First-principles data

Compound  Space group  Theory  Volume [Å^3/atom]  measured
GaTiAsO<sub>6</sub>  Pnc2, orthorhombic  r2SCAN+rVV10  9.6  -
CuGe<sub>3</sub>  P6<sub>3</sub>/mmc, hexagonal  r²SCAN  19.9  -
TiRuTeO7  C2221  r2SCAN+rVV10  10.6  -
MoSbS<sub>4</sub>  P-1, triclinic  r2SCAN+rVV10  21.1  -
GeTc<sub>2</sub>O<sub>6</sub>  P4<sub>2</sub>/mnm, tetragonal  HSE  10.4  -
Mg<sub>3</sub>O<sub>2</sub>S  C2/m, monoclinic  r2SCAN+rVV10  14.0  -
Y<sub>2</sub>Re<sub>3</sub>Mn<sub>3</sub>Al<sub>2</sub>B<sub>2</sub>  Cm, monoclinic  r²SCAN  15.5  -
Al5BiP4  P21  r²SCAN  22.4  -
VOBr  Pmmn, orthorhombic  r2SCAN+rVV10  17.9  volume = 17.92 Å³/atom (diffraction)
ordered NiSb<sub>0.5</sub>P<sub>0.5</sub>  P2<sub>1</sub>/m, monoclinic  r2SCAN+rVV10  14.9  -
Bi<sub>3</sub>RhZrIr<sub>3</sub>O<sub>14</sub>  R-3m, rhombohedral  r²SCAN  12.1  -
Co<sub>2</sub>PtCu<sub>2</sub>  Pmma, orthorhombic  r²SCAN  12.1  -
AgGeSb<sub>2</sub>  I-42d, tetragonal  r²SCAN  29.7  -
NaFeO(SeO<sub>3</sub>)  P2<sub>1</sub>2<sub>1</sub>2<sub>1</sub>, orthorhombic  r2SCAN+U+rVV10  12.7  -
MnB<sub>3</sub>  P-6m2, hexagonal  r²SCAN  7.3  -
PtGaAl  F-43m  r²SCAN  17.2  -